DFT results

compound, space group, case, experiment, functional, remark, result
(100) rutile vanadium dioxide surface, -, 11.3 Å film, -, PET-OMat-S (machine-learned potential), -, surface energy 1.03 J m-2
HfSnS4, "P3m1, #156", "S-site Cl (ClS) (site 3 of 4), 1 in 16", -, DFT-LDA, -, calculated largest energy gap near the Fermi level 1.015 eV; calculated HOMO-LUMO gap 0.000 eV
Hf3Nb2C5, R-3m, -, -, optB88-vdW, doubtful: it includes the strain energy of another functional's geometry, formation energy -1.00 eV atom⁻¹
ruthenium metal, "Cmcm, #63", -, Ru (P63/mmc): volume = 13.57 Å³/atom (diffraction), DFT (PBE), -, mean atomic volume 13.8 Å³/atom
(10-10) 3R-copper indium oxide surface, -, 3.9 Å film, -, DFT (PBE), -, surface energy 1.17 J m-2
(100) Ag2SnTe3 surface, "Imm2, #44", 4.6 Å film, -, DFT-LDA, doubtful: it includes the strain energy of another functional's geometry, surface energy 0.35 J m-2
Al3Ag, Pm-3m, "(111) surface, 18.8 Å film", -, EAM (force field), -, surface energy 0.95 J m-2
(110) rock-salt barium sulphide surface, -, 13.7 Å film, "BaS (cubic, Fm-3m): electron affinity = 0.84 eV (800 K)", HSE06 hybrid DFT, -, E_vac − E_CBM 1.64 eV
Al2InF9, "P-3m1, #164", -, -, DFT (PBEsol), -, average high-frequency dielectric constant 1.984; zero-frequency electronic refractive index (directional average) 1.409; refractive index difference n_e − n_o 0.007
(010) IrNiGe2 surface, "P21/m, #11", 3.6 Å film, -, r2SCAN meta-GGA, -, density of states within about 0.2 eV of the Fermi energy 0.613 states/eV per atom
RuO2, Pa-3, "(001) surface, 9.6 Å film", -, DFT (PBEsol), -, average nearest-neighbor distance 1.916 angstrom; slab thickness between the outermost nuclei 8.536 angstrom; minimum interatomic distance 1.836 angstrom
PbSnSe2Te, "R3m, #160", -, -, DFT (PBE), -, density of states within about 0.2 eV of the Fermi energy 0.365 states/eV per atom
tungsten disulphide, "P63/mmc, #194", "neutral W-site vacancy (VW), 24-atom cell, W-rich", -, DFT-LDA, doubtful: it includes the strain energy of another functional's geometry, E_form 6.66 eV
2H-gallium(II) sulfide, -, "two-dimensional crystal, 3 layers", -, PBE+D3(BJ), -, directionally averaged hole effective mass (harmonic mean) 5.191 m0
(001) platinum diarsenide surface, "C2/m, #12", 16.6 Å film, bulk PtAs2 (Pa-3): band gap = 0.8 eV (thermal gap), optB88-vdW, -, calculated band gap E_g 0.00 eV
Ga2ScN3, "P63mc, #186", "neutral interstitial F (F_i), 48-atom cell", -, DFT-LDA, doubtful, total spin moment per cell 0.000 μB; max. atomic spin moment m_s 0.000 μB
HfZr5N6, "P-6m2, #187", -, -, MACE-MPA-0 (machine-learned potential), -, elastic stiffness c44 114.8 GPa; VRH Poisson's ratio 0.249
Sb2Se2Te, "R3m, #160", "two-dimensional crystal, 3 layers", -, r²SCAN+D3(BJ), doubtful, E_vac − E_CBM 4.14 eV
ordered Hf0.5Ti0.5TaO4, "I4/mmm, #139", -, -, r2SCAN meta-GGA, doubtful, density of states within about 0.4 eV of the Fermi energy 0.479 states/eV per atom; spin polarisation of the electronic states near the Fermi level 28.30 %
cubic barium ruthenate, -, -, BaRuO3 (R-3m): volume = 13.78 Å³/atom (diffraction), SevenNet-0 (machine-learned potential), -, mean atomic volume 13.5 Å³/atom
ZrPtSi2, "Pmc21, #26", -, -, PET-OMat-S (machine-learned potential), doubtful: it relaxed to a cell whose proportions differ from the given one's by over 8%, formation energy -0.60 eV atom⁻¹
ferroelectric orthorhombic hafnia, -, -, HfO2 (P21/c): volume = 11.53 Å³/atom (diffraction), DFT (PBE), -, mean atomic volume 11.3 Å³/atom
NiZnSn2, -, "(10-10) film, about 7 Å thick, with Ge for the outermost Sn", -, DFT (PBEsol), doubtful, density of states within about 0.2 eV of the Fermi energy 0.417 states/eV per atom
Co, -, "(111) film, about 10 Å thick, with Cu for the outermost Co", -, DFT (PBE), -, average nearest-neighbor distance 2.443 angstrom; vertical distance between the top and bottom atoms 8.343 angstrom; nearest-neighbour distance from a substitution site to the rest of the slab 2.570 angstrom